potassium hexahydridosilicate (Fm-3m) was studied in PET-MAD-S 1.6 (machine-learned potential), where its bulk modulus K equals 21 GPa.
gallium(III) nitride (P4_2/mnm) was studied in mTASK, where its calculated band gap equals 2.93 eV. In the lab, GaN (adamantine) shows a band gap of 3.4 eV (300 K).
HfRhPb (Pnma) was studied in HISS, where its calculated band gap equals 0.00 eV.
VTiNbS6 (Cm) (uniaxial strain ε = -2.25% along [010]) was studied in rev-vdW-DF2, where its volume per atom equals 18.1 Å^3/atom.
Within GGA-PBEsol, Pd2AgCu2In (P3m1) (lattice fixed to that of Ni2AgCu2In) is found to have an average nearest-neighbor distance of 2.536 Å and a mean first-shell distance ⟨R⟩ for the Pd site of 2.694 Å.
Within GGA-PBEsol, Lu2CuO4 (I4/mmm) (remark: without LO-TO splitting) is found to have a highest-frequency Γ mode without LO–TO splitting of 641 cm-1.
Within optB88-vdW, rock-salt tantalum monocarbide (Fm-3m) is found to have a volume per atom of 11.3 Å^3/atom. As measured, TaC (Fm-3m) has a volume of 11.04 Å³/atom (diffraction).
Within TM, Ag2HgSiSe2Te2 (Pm) (remark: doubtful: it includes the strain energy of another functional's geometry) is found to have a ΔE relative to the Fmm2 configuration of -4.667 meV atom⁻¹.
C9H5N (P-1) (pressurized to 1 GPa) was studied in r2SCAN+D3(BJ), where its calculated band gap equals 3.01 eV.
Pt3In (I4/mmm) was studied in r2SCAN+SOC, where its DOS near EF (about ±0.2 eV) equals 0.771 states/eV per atom and its Fermi-surface average of vF equals 3.286 10⁵ m/s.
Within GGA-PBEsol, Ag4InSn2Sb (I4/mmm) is found to have a volume per atom of 22.8 Å^3/atom.
V3ZnN2 (P6_3/mmc) was studied in TASK, where its DOS near EF (about ±0.4 eV) equals 0.560 states/eV per atom.
Within SevenNet-0 (machine-learned potential), HfCuCd (P-62m) (remark: doubtful: it relaxed to a cell whose proportions differ from the given one's by over 8%) is found to have a lowest optical phonon frequency at Γ (imaginary shown as negative) of 42.06 cm-1.
Within MACE-MPA-0 (machine-learned potential), Ta2Co3NiSi6 (R3m) is found to have a Hill-averaged shear modulus GH of 59.85 GPa, a Young's modulus (Voigt–Reuss–Hill average) of 161.7 GPa, an elastic stiffness coefficient c11 of 249.8 GPa, an elastic stiffness coefficient c12 of 135.6 GPa, an elastic stiffness coefficient c13 of 143.4 GPa and an elastic stiffness coefficient c33 of 292.3 GPa.
Within GGA-PBEsol, Ti6Y2N (P-3m1) is found to have a lowest optical phonon frequency at Γ (imaginary shown as negative) of 106.6 cm-1.
Within r2SCAN+D3(BJ), C12H12N2Te2 (P-1) is found to have a volume per atom of 11.3 Å^3/atom. In the lab, it shows a volume of 11.63 Å³/atom (93 K, diffraction).
RbZnCoH6 (P312) was studied in HSEsol, where its calculated minimum vertical band gap equals 3.942 eV and its hole eff. mass (directional harmonic avg.) equals 0.700 m0.
Within r²SCAN, BaAuZn2Ga (I4mm) is found to have a bulk modulus K of 60 GPa.
Within GGA-PBEsol, RbGdTe2 (R-3m) (on the lattice of RbCeTe2) is found to have an average nearest-neighbor distance of 3.267 Å and a mean bond length between the Gd site and its 6 nearest neighbours of 3.132 Å.
MnZnGa4O8 (F-43m) (+2% biaxial strain in the (111) plane) was studied in GGA-PBEsol, where its volume per atom equals 10.8 Å^3/atom.
Within WC, ZnInPO (Pmc2_1) (uniaxial strain ε = -2.25% along [100]) is found to have a calculated band gap of 0.00 eV.
SiTe2 (I4/mcm) (at 4.5 GPa) was studied in WC, where its volume per atom equals 23.1 Å^3/atom.
Within rVV10, Fe6Co (R-3m) (at 1.5 GPa) is found to have a DOS near EF (about ±0.2 eV) of 0.863 states/eV per atom, a spin polarization around the Fermi energy of 37.09 %, a maximum atom-resolved spin moment of 2.519 μ_B, a magneto-crystalline anisotropy energy per atom (positive values indicate an easy axis) of 0.003 meV atom⁻¹, a K_MCA (> 0 for an easy axis) of 0.040 MJ/m³ and an orbital moment m_orb of the most strongly magnetic element of 0.049 μ_B.
Within SCAN+rVV10, ZrV3S5Te3 (P3m1) is found to have a DOS near EF (about ±0.4 eV) of 0.394 states/eV per atom, a spin polarization around the Fermi energy of 25.23 % and a maximum atom-resolved spin moment of 1.253 μ_B.
FeCuSb2O6 (R3) was studied in GGA-PBEsol, where its heat of formation equals -1.17 eV atom⁻¹.
Ga2Al2PAs3 (P3m1) (uniaxial strain ε = -1% along [0001]) was studied in LC-ωPBE, where its volume per atom equals 21.2 Å^3/atom.
Within r2SCAN+SOC, Ti2BAs (Cmcm) is found to have a volume per atom of 14.3 Å^3/atom.
NbPd3Au5 (Imm2) was studied in r²SCAN, where its cell length a equals 3.955 Å, its b-axis lattice constant equals 8.797 Å, its cell length c equals 8.596 Å, its mass per unit volume equals 15.51 g/cm³ and its average nearest-neighbor distance equals 2.783 Å.
Within HISS, CH4P2O (P-421m) (at 3 GPa) is found to have a calculated band gap of 2.53 eV.
Within r2SCAN+D3(BJ), oxygen difluoride (Pnma) (pressurized to 2 GPa) (remark: doubtful) is found to have a hole eff. mass (directional harmonic avg.) of 4.053 m0.
ScNiGe (Pnma) was studied in GGA-PBE, where its maximum atom-resolved spin moment equals 0.000 μ_B.
PbCd6S7 (R3m) was studied in r²SCAN, where its me* equals 0.25 m0.